Calculated properties

r2SCAN+rVV10 predicts that Tl3SbTe3 (space group P1) (remark: without LO-TO splitting) has a top optical phonon of 169 cm-1.
r2SCAN meta-GGA gives nickeline (NiAs) (space group No. 194) a volume of 14.1 Å³/atom. In the lab, NiAs (P63/mmc) shows a volume of 14.07 Å³/atom (diffraction).
DFT (PBEsol) predicts that hexagonal RuIr (space group No. 187) has a resistivity at 300 K of a square wire 8 nm wide of 11.7 μΩ cm.
r2SCAN meta-GGA predicts that rhombohedral Li$_{2}$RuSi$_{3}$ (space group No. 160) has a highest vibration at Γ, without the longitudinal shift of 532 cm⁻¹, a lowest optical vibration of 164 cm⁻¹ and a root-mean-square frequency of the vibrations of 331 cm⁻¹.
r2SCAN meta-GGA predicts that hexagonal SrNi$_{9}$P$_{5}$ (space group No. 194) has a highest vibration at Γ, without the longitudinal shift of 495 cm⁻¹, a lowest optical vibration of 77 cm⁻¹ and a frequency of Sr in step with its own copies of 100 cm⁻¹.
r2SCAN+rVV10 gives KSb4O6Br (space group P6/mmm) a net moment of 0.00 μB/atom.
HSE06 hybrid DFT predicts that NdVO4 (space group I41/amd) (remark: 4f levels left out) has a calculated band gap of 4.52 eV. Experiment gives NdVO4 (I41/amd) an optical gap of 3.72 eV (zircon, single crystal, 298 K, direct, optical absorption).
DD-r2SCANH with spin-orbit coupling predicts that ilmenite-type ZnSiO$_{3}$ (space group No. 148) has an excess of the least direct gap over the band gap by DD-r2SCANH of 0.21 eV.
DFT (PBEsol) gives rhombohedral Na$_{2}$Au$_{2}$Sn (space group No. 166) (wavelength: 633, thickness: 10) a redness a* less yellowness b* of -14.
r2SCAN+rVV10 gives HgV2O6 (space group C2/m) a net moment of 0.00 μB/atom.
r2SCAN meta-GGA predicts that Li3MgB5 (space group P-3m1) has a density of 1.64 g/cm³, an energy above competing phases of 46 meV/atom, a cohesive energy of 4.33 eV/atom and a states at Fermi level of 0.20 per eV per atom.
HSE06 hybrid DFT gives KTlO (space group C2/m) a calculated least direct gap of 2.47 eV.